DFT results

formula	space group	method	result	observed
Al2O3: α-Al2O3 with 1 C and 1 N added, and 1 Al and 2 O removed, structure 784e84	-	PBEsol	net change in energy since the start -0.65 eV	-
defect chalcopyrite CdGa2Te4	I-4	r2SCAN+rVV10	average volume per atom 31.9 Å^3/atom	volume = 31.32 Å³/atom (diffraction)
Ga$_4$O$_7$Sr	C2/c, #15	evGW0 from r2SCAN	E$_g$^dir (evGW₀) 5.56 eV	-
AlGaO$_3$	Pna2$_1$, #33	r2SCAN meta-GGA	density 5.01 g cm⁻³; ΔE vs. competing phases 32 meV atom⁻¹	-